[r²SCAN] Sr4CaTlGe2 (I4/mcm): density = 4.52 g/cm³, energy above competing phases = 25 meV/atom, cohesive energy = 3.01 eV/atom, states at Fermi level = 0.22 per eV per atom
[r²SCAN+rVV10] CrB-type ScSi (#63): volume = 18.0 Å³ per atom
[HSE06+D3] ordered TeI0.5Br0.5 (#12): net magnetic moment = 0.00 μB per atom
[r²SCAN] TiH3 (Fm-3m): depth of absorption at 30.4 nm by TDDFT = 11.9 nm, depth of absorption at 58.4 nm by TDDFT = 10.4 nm, reflectance at 30.4 nm by TDDFT = 1.13 %, reflectance at 58.4 nm by TDDFT = 29.1 %
[r²SCAN+rVV10] Y3Zn11 (Immm): net magnetic moment = 0.00 μB per atom
[HSE06] ZnGa2O4 (#122): calculated band gap = 3.79 eV
[r²SCAN+D4] Y2GeTe7 (#6): calculated band gap = 0.00 eV
[r²SCAN] As2Te2Se (#166): electronic permittivity by r2SCAN = 32.90
[HSE06] KY(CN2)2 (R-3m): calculated band gap = 4.02 eV
[HSE06] NaBiTi2O6 (#7): calculated band gap = 3.74 eV [observed: Bi0.5Na0.5TiO3 (rhombohedral perovskite, R3c): band gap 3.3 eV]
[r²SCAN+rVV10] NaLiBe2F6 (P42/nnm): net magnetic moment = 0.00 μB per atom
[r²SCAN] CuGaSi2As4 (#7): density = 4.83 g/cm³, cohesive energy = 3.64 eV/atom
[r²SCAN+rVV10] Mg2SbI (#122): volume = 35.5 Å³ per atom
[HSE06] CuIn2P5 (#82): calculated least direct gap = 1.22 eV
[r²SCAN+rVV10] ordered Sr0.5Ca0.5AgI3 (#148): formation energy = -1.19 eV per atom
[r²SCAN+rVV10] HfTiInC (#186): formation energy = -0.81 eV per atom
[rev-vdW-DF2] CaBiI2 (R-3m): formation energy = -1.21 eV per atom
[r²SCAN] Ta6NbAl (#24): energy above competing phases = -1 meV/atom, states at Fermi level = 0.96 per eV per atom
[r²SCAN+rVV10] InHfS4Cl (Pmmn): holes' distance to the next band at their edge = 0.27 eV, electrons' least distance to the next band, among the states near their edge = 0.36 eV, holes' least distance to the next band, among the states near their edge = 0.08 eV, mean electron mass within the layers = 0.43 mₑ
[optB86b-vdW] Sn3Se2I2 (#166): volume = 32.5 Å³ per atom
[r²SCAN] CsHS (#99): density = 3.43 g/cm³, energy above competing phases = 18 meV/atom, cohesive energy = 2.91 eV/atom
[GW (G0W0@r²SCAN)] Mg3P2 (#167): calculated band gap = 2.40 eV [observed: Mg3P2 (Ia-3): band gap 1.6 eV (approximate value)]
[r²SCAN+rVV10] CsCu3S2 (#164) (remark: without LO-TO splitting): highest zone-center phonon frequency = 436 cm⁻¹
[Boltzmann equation in r²SCAN] RbLa2PaO6 (#164), temperature: 300: mean lattice thermal conductivity at 300 K by the Boltzmann equation in r2SCAN = 4.42 W/(m K)
[HSE06] SrGaSnH (#156): formation energy = -0.51 eV per atom
[r²SCAN+rVV10] trechmannite AgAsS2: net magnetic moment = 0.00 μB per atom
[linear response in PBEsol] Li2RhSi (F-43m): electron-phonon coupling λ = 0.43
[r²SCAN+rVV10] ThPaSbTe (#216): volume = 27.6 Å³ per atom
[r²SCAN+rVV10] KTlC4 (#71): formation energy = -0.03 eV per atom
[r²SCAN+rVV10] CdSnSb2 (P-4m2): formation energy = -0.04 eV per atom
[HSE06] AgBiS2 (C2/m): calculated band gap = 1.36 eV [observed: AgBiS2 (alloy, Fm-3m): band gap 0.79 eV (photothermal deflection spectroscopy)]
[r²SCAN] β-TeO3: density-of-states mass of the electrons = 0.54 mₑ, electron mass in the lightest direction = 0.45 mₑ, electron mass in the heaviest direction = 0.63 mₑ, electrons' distance to the next band at their edge = 5.00 eV, density-of-states mass of the holes = 9.90 mₑ, hole mass in the lightest direction = 2.72 mₑ